Calculated properties

Ag1 In1 Sc2 [Fm-3m] by hybrid DFT (HSE06) => lowest zone-center optical phonon frequency (negative if imaginary) 75.12 cm⁻¹
Al2 As3 In3 P2 [R3m] by SevenNet-l3i5 (machine-learned potential) => lowest zone-center optical phonon frequency (negative if imaginary) 37.47 cm⁻¹
Ca3 Hf2 O9 Zr1 [Cmmm] by DFT-PBEsol (remark: without LO-TO splitting) => ω_max(Γ) 848 cm⁻¹
Co1 Mn1 Ni1 Pt1 [Pmmm], +0.75% biaxial strain in the (001) plane by hybrid DFT (HSE06) => mean density of states in a window of roughly ±0.2 eV centred on EF 0.260 states/eV per atom, spin polarization near the Fermi level -37.26 %, largest on-site spin moment 4.229 Bohr magnetons, energy difference ΔE with respect to the unstrained lattice 0.704 meV/atom, mean in-plane normal stress in the tension-positive convention 1.204 GPa
As2 Lu1 O8 Sc1 [I-4m2] by hybrid DFT (HSE06) => E_form -2.41 eV/atom
Ca2 Ga3 Mg1 [R-3m] by DFT-PBEsol => E_form -0.42 eV/atom
Au1 Pt1 W1 [I4mm], on the lattice of WPtNi by DFT-PBEsol => ρλ along the c-axis 11.62 10⁻¹⁶ Ω m²
KAuS [Pnma] by DFT (r2SCAN) => average volume per atom 31.0 Å³/atom; vs observed: KAuS (Cmcm): volume = 26.89 Å³/atom (diffraction)
LaTaO4 (lanthanum tantalate) [Cmc21], -3.6% biaxial strain in the (010) plane, other dimensions held by DFT-PBEsol => static εr 33.2; vs observed: unstrained LaTaO4 (monoclinic P21/c): static permittivity = 21.2 (ceramic, 300 K, infrared reflectivity fit)
AlInGa4P2Sb4 [Cm] by DFT (LDA) => mean density of states in a window of roughly ±0.4 eV centred on EF 0.080 states/eV per atom
SiC (silicon carbide) [Imm2], at 16 GPa by PET-MAD-S 1.6 (machine-learned potential) => lowest zone-center optical phonon frequency (negative if imaginary) 336.4 cm⁻¹
ordered AlAs0.8Sb0.2 [I-4m2] by DFT (r2SCAN) => ρ 3.832 g/cm3, average distance from each atom to its closest neighbor 2.489 Å, lattice constant a 4.089 Å, lattice constant c 28.85 Å, ⟨d⟩ from the Al site to its 4 NNs 2.503 Å
InGaAl4P2As4 [Cm], +2% biaxial strain in the (100) plane by DFT (r2SCAN) => energy difference ΔE with respect to the unstrained lattice 9.414 meV/atom, mean in-plane normal stress in the tension-positive convention 3.201 GPa
Y2Se3 [C2/c] by DFT (LDA) => me* 0.30 mₑ
ordered Cd0.4Hg0.6S [R3m] by PBE0+SOC => average volume per atom 25.5 Å³/atom
AgAuInAlS2Se2 [C2] by hybrid DFT (HSE06) => average volume per atom 24.5 Å³/atom